DFT results

BeZnS2 [P-4m2]
functional: PBE
remark: doubtful
CBM effective mass: 0.43 m_e

ordered Ga₀.₅Al₀.₅N [R3m], at 3 GPa
functional: PBEsol+SOC
CBM effective mass: 0.23 m_e

cubic SrF2 [Fm-3m]
functional: WC
CBM effective mass: 0.51 m_e

NaCl-type strontium sulfide, uniaxial [111] strain of -1.2%
functional: r2SCAN
CBM effective mass: 0.41 m_e

wurtzite zinc oxide [P6₃mc], (0001) biaxial strain, ε∥ = -2.25%, ε⊥ = 0
functional: GLLB-SC
CBM effective mass: 0.24 m_e
expt.: unstrained ZnO (wurtzite, P63mc): electron mass = 0.28 m_e (isotropic)

half-Heusler ZrNiGe
functional: PBE
CBM effective mass: 0.68 m_e

MgCN₂ (magnesium cyanamide) [R-3m], +2.4% (0001) biaxial strain
functional: GLLB-SC
CBM effective mass: 1.11 m_e

YScIn₂N₄ [P4mm]
functional: PBEsol
CBM effective mass: 0.28 m_e

zinc-blende BP [F-43m], +2.4% biaxial strain in the (001) plane
functional: WC
CBM effective mass: 0.30 m_e
expt.: unstrained BP (zincblende, F-43m): electron mass = 0.67 m_e (300 K)

rutile SnO2 [P42/mnm], -0.5% biaxial strain in the (001) plane
functional: MS2
CBM effective mass: 0.19 m_e
expt.: unstrained SnO2 (P42/mnm): electron mass = 0.3 m_e (density-of-states)

zinc-blende GaAs [F-43m], -3% biaxial strain in the (111) plane
functional: r2SCAN+rVV10
remark: doubtful
CBM effective mass: 0.07 m_e
expt.: unstrained GaAs (F-43m): electron mass = 0.068 m_e (Γ valley)

zinc-blende CdTe [F-43m], -3% uniaxial strain along [111]
functional: PBEsol
CBM effective mass: 0.06 m_e
expt.: unstrained CdTe (cubic, F-43m): electron mass = 0.096 m_e

AlSb (aluminum antimonide) [F-43m], +2.25% uniaxial deformation along [111], cell otherwise fixed
functional: optB88-vdW
CBM effective mass: 0.07 m_e
expt.: unstrained AlSb (F-43m): electron mass = 0.39 m_e (300 K)

KNbO₂ [P6₃/mmc]
functional: PBEsol
CBM effective mass: 0.65 m_e

GaBP₂ [P-4m2]
functional: MS2
CBM effective mass: 0.37 m_e

BN (boron nitride) [F-43m], (111) biaxial strain, ε∥ = +2%, ε⊥ = 0
functional: PBEsol
CBM effective mass: 0.38 m_e

KF [Fm-3m]
functional: rSCAN
CBM effective mass: 0.54 m_e

BAlN2 [P3m1]
functional: PBE
CBM effective mass: 0.50 m_e

TiSiC₂ [P-4m2]
functional: LDA
remark: doubtful: the gap is so narrow that the bands may be inverted
CBM effective mass: 0.45 m_e

B2 cesium iodide
functional: PBEsol
CBM effective mass: 0.27 m_e
expt.: electron mass = 0.96 m_e (CsCl type, polaron mass)

2H-tin disulfide [P-3m1], +1.5% (0001) biaxial strain
functional: LDA
CBM effective mass: 0.35 m_e

marcasite-type osmium diphosphide
functional: PBE
CBM effective mass: 0.82 m_e

SiC (silicon carbide) [P3m1]
functional: GFN1-xTB (tight binding)
CBM effective mass: 0.60 m_e
expt.: SiC (6H, P63mc): electron mass = 0.69 m_e

SrCu2Se2 [I4/mmm]
functional: LDA
remark: doubtful
CBM effective mass: 0.22 m_e

MgZnO2 [P-6m2], -3% biaxial strain in the (0001) plane, other dimensions held
functional: PBEsol+U
CBM effective mass: 0.29 m_e

InAlN2 [R-3m]
functional: LDA
CBM effective mass: 0.34 m_e

zinc-blende ZnS [F-43m], +1.5% (001) biaxial strain
functional: r2SCAN
CBM effective mass: 0.19 m_e
expt.: unstrained ZnS (F-43m): electron mass = 0.2 m_e (infrared cyclotron resonance in pulsed fields)

zinc-blende ZnSe [F-43m], +1.5% biaxial strain in the (001) plane, other dimensions held
functional: AM05
CBM effective mass: 0.09 m_e
expt.: unstrained ZnSe (F-43m): electron mass = 0.14 m_e (298 K)

alpha-boron [R-3m], -2.4% (10-10) biaxial strain
functional: PW91
remark: doubtful
CBM effective mass: 2.70 m_e
expt.: unstrained B (β-rhombohedral, R-3m): electron mass = 4.5 m_e

ordered Mg₀.₅Zn₀.₅Se [P3m1], +2% (0001) biaxial strain
functional: PBEsol
CBM effective mass: 0.12 m_e

stishovite (silica), uniaxial [110] strain of -3.6%
functional: GLLB-SC
CBM effective mass: 0.46 m_e
expt.: SiO2 (amorphous): electron mass = 0.5 m_e (film, tunnelling effective mass, thermally grown thin oxide, Fowler-Nordheim tunnelling)

InB3N4 [P-43m], +1.5% biaxial strain in the (001) plane, other dimensions held
functional: GFN1-xTB (tight binding)
remark: doubtful
CBM effective mass: 0.66 m_e